First-principles data

Crystal & Symmetry & System & Method & Remark & Result & experiment \\
\hline
Y$_{2}$O$_{3}$ & Pbcn, orthorhombic & at p = 20 GPa & SevenNet-l3i5 (machine-learned potential) & - & V/N 13.0 Å³ per atom & Y2O3 (Ia-3) at ambient pressure: volume 14.90 Å³/atom (295 K, diffraction) \\
V2AuCu & P4mm & - & PET-MAD-S 1.6 (machine-learned potential) & - & bulk modulus B 171 GPa & - \\
MgYAlSn$_{2}$ & P3m1, trigonal & - & PET-OMat-S (machine-learned potential) & - & polycrystalline shear modulus in the Voigt-Reuss-Hill approximation 25.67 GPa; aggregate Young's modulus Y (VRH) 65.77 GPa; C11 89.27 GPa; C12 35.64 GPa; C13 30.16 GPa; C33 81.44 GPa & - \\
changchengite (IrBiS) & - & - & B1WC & - & calculated VBM–CBM gap 1.51 eV & - \\
Mg$_{2}$Cd$_{3}$S$_{4}$Se & Imm2, orthorhombic & biaxial ε$_{∥}$ = +0.75%, (001) plane & HSEsol & - & calculated E$_{g}$ (direct) 2.502 eV & - \\
Ba2Se3S & P1 & - & MACE-MPA-0 (machine-learned potential) & - & V/N 33.4 Å³ per atom & - \\
Rb$_{2}$CrCl$_{4}$ & I4/mmm, tetragonal & - & vdW-DF-cx & - & DOS near E$_{F}$ (about ±0.2 eV) 0.131 states/eV per atom; spin polarization near E$_{F}$ 100 %; maximum spin magnetic moment on a single atom 3.642 Bohr magnetons & ordered moment 3.8 μB (K2NiF4 type, for Cr, 4.3 K, neutron scattering) \\
Cs2SrZn2Se3S & Cm & - & PET-OMat-S (machine-learned potential) & - & ΔH$_{f}$ -1.21 eV/atom & - \\
V$_{4}$GeTe$_{8}$ & F$\bar{4}$3m, cubic & - & DFT (PBEsol) & - & V/N 24.3 Å³ per atom & - \\
Sn$_{2}$TiSe$_{4}$Te$_{2}$ & C2/m, monoclinic & at p = 1.5 GPa & r²SCAN+D3(BJ) & - & DOS near E$_{F}$ (about ±0.2 eV) 0.321 states/eV per atom & - \\
Mg$_{2}$Zn$_{2}$SSe$_{3}$ & P3m1, trigonal & - & DFT (PBEsol) & - & lowest q = 0 optical phonon frequency ν$_{opt}$ (minus sign if imaginary) 36.58 1/cm; average high-frequency dielectric constant 5.771; directionally averaged long-wavelength refractive index 2.402; birefringence Δn (n$_{e}$ − n$_{o}$) -0.014 & - \\
Cs2SnP2 & Ibam & - & MACE-MPA-0+D3(BJ) (machine-learned potential) & - & lowest q = 0 optical phonon frequency ν$_{opt}$ (minus sign if imaginary) 38.61 1/cm & - \\
BaPt$_{2}$Sn$_{2}$ & I4/mmm, tetragonal & - & r²SCAN+rVV10 & - & ΔH$_{f}$ -0.77 eV/atom & - \\
WRu & Pmma, orthorhombic & - & vdW-DF2 & - & calculated VBM–CBM gap 0.00 eV & WRu (phase not stated): band gap 0 eV (a metal, no gap) \\
Sr$_{2}$CaAl & P4mm, tetragonal & - & vdW-DF & - & DOS near E$_{F}$ (about ±0.2 eV) 1.023 states/eV per atom; polycrystalline shear modulus in the Voigt-Reuss-Hill approximation 9.63 GPa; aggregate Young's modulus Y (VRH) 25.27 GPa; C11 38.06 GPa; C12 10.53 GPa; C13 20.33 GPa & - \\
Ba2ZrS2Se2 & I4/mmm & - & PBEsol0 & - & calculated VBM–CBM gap 1.79 eV & - \\
Hf4LiCu & Cmmm & - & HSE06 hybrid DFT & - & calculated VBM–CBM gap 0.00 eV & - \\
Pb$_{2}$SeTe & Pmmn, orthorhombic & - & r²SCAN+SOC & - & ΔH$_{f}$ -0.48 eV/atom & - \\
CaZrBi2 & R-3m & - & HSE06 hybrid DFT & - & DOS near E$_{F}$ (about ±0.2 eV) 0.185 states/eV per atom; Fermi-surface average of v$_{F}$ 6.351 10⁵ m/s; polycrystalline shear modulus in the Voigt-Reuss-Hill approximation 29.56 GPa; aggregate Young's modulus Y (VRH) 74.76 GPa; C11 90.57 GPa; C12 27.84 GPa & - \\
SrZr2Pt2 & I4/mmm & - & DFT (PBEsol) & - & C33 138.4 GPa; C44 34.25 GPa; direction-averaged Drude plasma frequency 3.488 eV; Drude ħω_p (ab-plane component) 3.714 eV; ħω_p,c 2.985 eV; direction-averaged ρλ 18.65 10⁻¹⁶ Ω m² & - \\
pyrophanite (MnTiO3) & R-3 & - & vdW-DF2 & - & maximum spin magnetic moment on a single atom 4.377 Bohr magnetons & ordered moment 4.55 μB (trigonal, for Mn, 4.2 K) \\
Cu$_{3}$AgCl$_{4}$ & I$\bar{4}$2m, tetragonal & - & r2SCAN meta-GGA & without LO-TO splitting & ω$_{max}$(Γ) 244 1/cm & - \\
MoRh & Cmmm, orthorhombic & - & LDA (VWN) & - & DOS near E$_{F}$ (about ±0.4 eV) 0.653 states/eV per atom & - \\
Ba2PdH4 & I4/mmm & - & DFT (PBEsol) & - & C33 52.65 GPa; C44 5.91 GPa; Poisson's ratio (Voigt–Reuss–Hill average) 0.337; longitudinal acoustic velocity (polycrystalline average) 3.081 km/s; polycrystalline shear wave velocity 1.528 km/s; Debye temperature from elastic constants 198.8 K & - \\